Simulation summary

orthorhombic Cs-Mg-Zn-Bi compound CsMgZn3Bi3 (space group #25) by r2SCAN (remark: without LO-TO splitting) -> top optical phonon 235 cm-1
MgCd3S2Se2 (space group R3m), -1% biaxial strain in the (0001) plane by PET-OMat-S (machine-learned potential) (remark: without LO-TO splitting) -> top optical phonon 286 cm-1
TlCu3O2 (space group P2) by MACE-MPA-0 (machine-learned potential) (remark: without LO-TO splitting) -> top optical phonon 661 cm-1
trigonal SrCuO6I (space group #149), +0.75% strain applied along the [1-100] axis by r2SCAN (remark: without LO-TO splitting) -> top optical phonon 704 cm-1
cubic Be4Se3O (space group #215), +2% strain applied along the [110] axis by r2SCAN (remark: without LO-TO splitting) -> top optical phonon 656 cm-1
FeSi-type PtAl, ε_biax = +1.6% in the (111) plane, all other strains zero by CHGNet 0.3.0 (machine-learned potential) (remark: without LO-TO splitting) -> top optical phonon 266 cm-1
rhombohedral CS2 (space group #167), pressurized to 8 GPa by r2SCAN+D3(BJ) (remark: without LO-TO splitting) -> top optical phonon 1612 cm-1; vs measured: CS2 (Cmce) at ambient pressure: highest zone-centre phonon = 1530 cm⁻¹ (ATR infrared)
monoclinic sodium yttrium bismuth oxide Na2YBiO4 (space group #10) by r2SCAN (remark: without LO-TO splitting) -> top optical phonon 480 cm-1